| formula | symmetry | system | method | K0 [GPa] | experiment |
|---|---|---|---|---|---|
| ZnZrF6 | Fm-3m | - | DFT-r2SCAN | 91 | - |
| tetragonal LiMg2AlGe2 | P-4m2 | - | DFT-r2SCAN | 57 | - |
| tetragonal BaLaFe2O6 | P4/mmm | - | r2SCAN+U | 173 | - |
| cubic manganese dioxide (MnO2) | Pa-3 | - | r2SCAN+U | 259 | MnO2 (pyrolusite, P42/mnm): bulk modulus 260 GPa (isothermal) |
| Gd2HfTaN4 | P2/m | - | DFT-PBE | 215 | - |
| Ta4V3W6Al3 | Pmm2 | - | DFT-r2SCAN | 227 | - |
| tetragonal PdSbO4 | I41md | - | DFT-r2SCAN | 195 | - |
| triclinic Sn9Si16O30S20 | P-1 | - | r2SCAN+rVV10 | 33 | - |
| tetragonal Ag2HgSiTe4 | I-42m | - | r2SCAN+rVV10 | 48 | - |
| Y3Ni2CuGa3 | P-62m | - | DFT-r2SCAN | 98 | - |
| LiSi | I41/a | - | DFT-PBE | 52 | - |
| tetragonal LiSc2Ge2 | P4/mbm | - | DFT-r2SCAN | 78 | - |
| tetragonal NbNiPt | I4mm | - | DFT-r2SCAN | 236 | - |
| BaAgGe | R32 | - | DFT-r2SCAN | 44 | - |
| tetragonal AcAl2Ge2 | I4/mmm | - | DFT-r2SCAN | 66 | - |
| tetragonal Eu3S2F4 | I4/mmm | - | DFT-PBE | 78 | - |
| orthorhombic YGeSi | Cmcm | - | DFT-r2SCAN | 83 | - |
| Zn2InGaO5 | P63/mmc | - | DFT-r2SCAN | 172 | - |
| orthorhombic AcTaO4 | Cmc21 | - | DFT-r2SCAN | 147 | - |
| monoclinic FeNiSi2 | P21 | non-spin-polarized | DFT-r2SCAN | 233 | - |
| RuAs | Pnma | - | DFT-PBE | 177 | - |
| Lu2CTe | P63/mmc | - | DFT-r2SCAN | 99 | - |
| NaCl-type cadmium selenide | - | - | r2SCAN+rVV10 | 74 | bulk modulus 74 GPa (6-coordinate, high-pressure phase) |
| C15 TaV2 | Fd-3m | - | DFT-r2SCAN | 208 | bulk modulus 194 GPa (resonant ultrasound spectroscopy) |
| D03 Fe3Co | Fm-3m | - | DFT-r2SCAN | 202 | - |
| LiTl2TaTe4 | I-42m | - | r2SCAN+rVV10 | 24 | - |
| tetragonal NiBe3 | P4/mmm | - | DFT-r2SCAN | 161 | - |
| tetragonal LaAl2Ge2 | I4/mmm | - | DFT-r2SCAN | 69 | - |
| tetragonal W2Pt4Sb | P4/mmm | - | DFT-r2SCAN | 197 | - |
| Mn3Cr2Si3O12 garnet | - | - | r2SCAN+U | 169 | - |
| tetragonal ThGaSi | I41md | non-spin-polarized | DFT-r2SCAN | 105 | - |
| triclinic Hg3ReO6 | P-1 | - | r2SCAN+rVV10 | 34 | - |